First-principles data

Q: What does DFT (r2SCAN) give for Mg2SnO4 (space group C2/m)?
A: The volume is 11 Å³/atom.

Task: estimate the DFT (PBEsol) result for A15 V3Pt (at 4.5 GPa).
Answer: volume 13 Å³/atom
In the lab, V3Pt (Pm-3n) at ambient pressure shows a volume of 13.89 Å³/atom (diffraction).

Task: estimate the r2SCAN+rVV10 result for orthorhombic CdPb3Zn2O6 (space group Cmm2, No. 35).
Answer: volume 17 Å³/atom

Q: What does DFT (PBEsol) give for rhombohedral ordered Ga0.25Al0.75As (space group R3m, No. 160) (biaxial ε_∥ = -1%, (0001) plane)?
A: The volume is 23 Å³/atom.

Q: What does DFT (PBEsol) give for rhombohedral Sc2Ir3Sn2 (space group R3m, No. 160)?
A: The volume is 18 Å³/atom.

Q: What does DFT (r2SCAN) give for La2IrIn8 (space group P4/mmm) (-1% uniaxial strain along [110])?
A: The volume is 25 Å³/atom.
When unstrained La2IrIn8 (P4/mmm) is measured, the volume is 24.79 Å³/atom (293 K, diffraction).

Task: estimate the LDA+U result for tetragonal Cs2FeBrF6 (space group I4/mmm, No. 139).
Answer: volume 18 Å³/atom

Q: What does PET-OMat-S (machine-learned potential) give for Ru3Ni (space group P4/mmm)?
A: The volume is 13 Å³/atom.

Task: estimate the SOGGA result for monoclinic Cu2InGa4 (space group C2/m, No. 12) (biaxial ε_∥ = -1.5%, (100) plane).
Answer: volume 16 Å³/atom

Task: estimate the AM05 result for tetragonal AgNi3Al4 (space group P4/mmm, No. 123).
Answer: volume 13 Å³/atom

Q: What does DFT (r2SCAN) give for monoclinic RuPd5 (space group C2/m, No. 12) (-1.6% [100] uniaxial strain)?
A: The volume is 15 Å³/atom.

Task: estimate the CHGNet 0.3.0 (machine-learned potential) result for monoclinic Ba2LaTaO6 (space group C2/m, No. 12) (+1% [100] uniaxial strain).
Answer: volume 17 Å³/atom

Task: estimate the PET-OMat-S (machine-learned potential) result for tetragonal Cu2CrSnSe4 (space group I-42m, No. 121).
Answer: volume 24 Å³/atom

Q: What does MACE-MPA-0 (machine-learned potential) give for hexagonal Nb2NiAl3 (space group P63/mmc, No. 194) (biaxial ε_∥ = +2.4%, (10-10) plane)?
A: The volume is 16 Å³/atom.

Task: estimate the SevenNet-l3i5 (machine-learned potential) result for tetragonal ordered Mg0.5Zn0.5S (space group P-4m2, No. 115) (biaxial ε_∥ = +0.75%, (001) plane).
Answer: volume 22 Å³/atom

Task: estimate the rSCAN result for Rb2SCl4 (space group I4/mmm).
Answer: volume 32 Å³/atom